Calculated properties

Within r2SCAN, Sc substituting for Ti (site 2 of 2) in Ti2WMoC3 (space group P1) (1 in 8) is found to have a ΔE_sub of 0.6 eV.
Within r2SCAN, AlCu4Pt3 (space group R3m, rhombohedral) is found to have an electronic DOS in a window of about ±0.2 eV centered on the Fermi energy of 0.472 states/eV per atom.
Within r²SCAN-L, the neutral V_Cr defect (site 2 of 4) in GaCr8Ta3 (space group P3m1, trigonal) (36-atom cell) is found to have an electronic DOS in a window of about ±0.4 eV centered on the Fermi energy of 0.904 states/eV per atom.
The Sb_W defect in ReMoW2S8 (space group Imm2, orthorhombic) (1 in 4) was studied in rVV10, where its ΔE_sub equals 4.9 eV.
Within LDA, the (10-10) surface plane of Ni3Pt (space group R-3m, rhombohedral) (6.0 Å film) is found to have a net magnetization of 0.6 μB per atom.
The neutral V_Ga defect (site 2 of 3) in Ga4PdPt3Ba2 (space group C222, orthorhombic) (30-atom cell) was studied in HSE06, where its electronic DOS in a window of about ±0.4 eV centered on the Fermi energy equals 0.412 states/eV per atom.
Within r2SCAN, a neutral Mo-on-Zr antisite in Zr2Mo3Si4 (space group P21/c) (36-atom cell) is found to have a mean outward relaxation of the nearest neighbours around the defect of -0.067 Å and a largest atomic shift in the host crystal of 0.130 Å.
The Cr_Cu defect (site 2 of 3) in gamma-MoCuO4 (1 in 6) was studied in r2SCAN, where its M_tot per cell equals 7 μB.
A (100)-oriented film of ZnRhSr (about 9 Å thick (on the ordered crystal's own axes), with Cu for the outermost Rh) was studied in HSE06 (remark: doubtful), where its electronic DOS in a window of about ±0.2 eV centered on the Fermi energy equals 0.500 states/eV per atom.
The neutral O_i defect in NbYO4 (space group P2/c, monoclinic) (24-atom cell) was studied in r2SCAN, where its calculated largest spacing between adjacent energy levels near the Fermi level equals 3.759 eV and its calculated energy gap between occupied and unoccupied states equals 3.759 eV. As measured, undoped NbYO4 (monoclinic fergusonite, C2/c) has a band gap of 4.55 eV (powder, UV-vis diffuse reflectance).
MnCa2N3 (space group P-1, triclinic) was studied in r2SCAN, where its net magnetization equals 0.2 μB per atom.
The neutral Ba_i defect in Mg4BaGe3 (space group P4/mmm, tetragonal) (32-atom cell, from the pure elements) was studied in LDA (remark: doubtful: it includes the strain energy of another functional's geometry), where its formation energy equals 1.3 eV.
Within PBEsol, the neutral Sn_S defect (next to 2 Mo and 1 W) in a sheet of MoWSnS6 (27-atom cell) (remark: doubtful) is found to have a work function Φ of 5.0 eV.
The (100) surface plane of Sr3AsBi (space group Pmmn, orthorhombic) (9.6 Å film) was studied in WC, where its valence band maximum below the vacuum level equals 3.9 eV.
Within PBEsol, CoNiSi2 (space group Pmc21) is found to have an atomic volume of 12 Å^3/atom.
stillwellite-type PbBPO5 was studied in r2SCAN, where its atomic volume equals 12 Å^3/atom. Measurements on it find a volume of 11.55 Å³/atom (diffraction).
The neutral V_B defect in Pd8YCaB2 (space group P-31m, trigonal) (36-atom cell) was studied in PBEsol, where its electronic DOS in a window of about ±0.4 eV centered on the Fermi energy equals 0.382 states/eV per atom.
Within PBEsol, Co2Ge (space group Pnma) is found to have an electronic DOS in a window of about ±0.4 eV centered on the Fermi energy of 1.117 states/eV per atom, a spin polarisation of the electronic states near the Fermi level of -14.63 % and a largest single-site spin moment (m_max) of 0.508 μB.
The Re_V defect (5-fold site) in V2O5 (space group P-1, triclinic) (1 in 8) was studied in r²SCAN+rVV10, where its calculated largest spacing between adjacent energy levels near the Fermi level equals 1.043 eV and its calculated energy gap between occupied and unoccupied states equals 0.075 eV. As measured, undoped V2O5 (Pmmn) has a band gap of 2.1 eV.
InBiO3 (space group Pnma, orthorhombic) was studied in r²SCAN+rVV10, where its E_form equals -1.6 eV/atom.
InGa2Al2P3Sb2 (space group C2) was studied in PBEsol, where its atomic volume equals 24 Å^3/atom.
A nanosheet of PtTe2 (space group P63mc, hexagonal) (3 layers) was studied in rev-vdW-DF2, where its electronic DOS in a window of about ±0.2 eV centered on the Fermi energy equals 0.272 states/eV per atom.
Within PBEsol, the (10-11) surface of Co3Ni2 (space group R-3m) (4.2 Å film) is found to have a net magnetization of 1.3 μB per atom.
Within r²SCAN+SOC, the Ga_Si defect (4-fold site) in Pt2PuSi2 (space group P4/nmm, tetragonal) (25% Ga) (remark: not the ground state) is found to have an electronic DOS in a window of about ±0.4 eV centered on the Fermi energy of 0.911 states/eV per atom, a M_tot per cell of 10.08 μB, a largest single-site spin moment (m_max) of 4.848 μB and a largest magnitude of the atomic orbital moment μ_L of 1.574 μB.